Computed values

crystal & symmetry & case & method & remark & result & expt. \\
\hline
FeMgClBr$_{3}$ & - & freestanding sheet & DFT (r2SCAN) & - & electron affinity 5.12 eV & - \\
Ti2Te3S & - & sheet & WC & - & density of states within about 0.2 eV of the Fermi level 0.622 states/eV per atom & - \\
WMo3O12 & - & sheet, +2% biaxial strain in its plane & DFT (PBE) & doubtful & hole mass (harmonic mean over directions) 1.590 m_e & - \\
YLaGeI$_{2}$ & - & freestanding sheet, in-plane strain: +1.5%, biaxial & HSE06@PBE & - & calculated band gap 0.86 eV & - \\
Fe$_{3}$Ge & Pm$\bar{3}$m, No. 221 & - & BLYP & - & lowest optical phonon at the zone centre (negative if imaginary) 172.9 cm⁻¹ & - \\
SnGeSiO$_{6}$ & P2, No. 3 & - & DFT (r2SCAN) & doubtful: it includes the strain energy of another functional's geometry & formation energy -2.04 eV per atom & - \\
cubic CsMnF₃ & Pm-3m & at the lattice parameters of CsCdF₃ & DFT (PBE) & - & largest spin moment on one atom 4.466 μB & unstrained CsMnF3 (Pm-3m): ordered moment 4.77 μB (for Mn, 10 K, neutron powder diffraction) \\
CoZrP2 & P4/nmm & - & DFT (r2SCAN) & - & density of states within about 0.2 eV of the Fermi level 0.582 states/eV per atom & - \\
WHf$_{4}$Si$_{5}$ & R$\bar{3}$m, No. 166 & P = 3 GPa & PW91 & - & density of states within about 0.2 eV of the Fermi level 0.288 states/eV per atom & - \\
szomolnokite (H2FeSO5) & C2/c & - & DFT (PBEsol) & not the ground state & largest spin moment on one atom 3.503 μB & - \\
VW$_{3}$S$_{7}$Se & P3m1, No. 156 & - & PBE+D3(BJ) & - & density of states within about 0.4 eV of the Fermi level 0.160 states/eV per atom; spin polarisation near the Fermi level -22.57 %; largest spin moment on one atom 0.706 μB & - \\
In2ClBr & P4/mmm & - & WC & - & bulk modulus 32 GPa & - \\
Ti$_{2}$LaKO$_{6}$ & Amm2, No. 38 & +2% uniaxial deformation along [001] & hybrid DFT (HSE06) & - & calculated band gap 3.73 eV & - \\
Be$_{2}$CuAs$_{2}$ & P$\bar{3}$m1, No. 164 & - & PW91 & - & density of states within about 0.2 eV of the Fermi level 0.279 states/eV per atom & - \\
LiNaS$_{2}$ & P$\bar{3}$m1, No. 164 & - & MACE-MPA-0+D3(BJ) (machine-learned potential) & - & bulk modulus 33 GPa & - \\
Hg2SSe & P3m1 & -2% biaxial strain in the (0001) plane & WC & - & calculated band gap 0.00 eV & - \\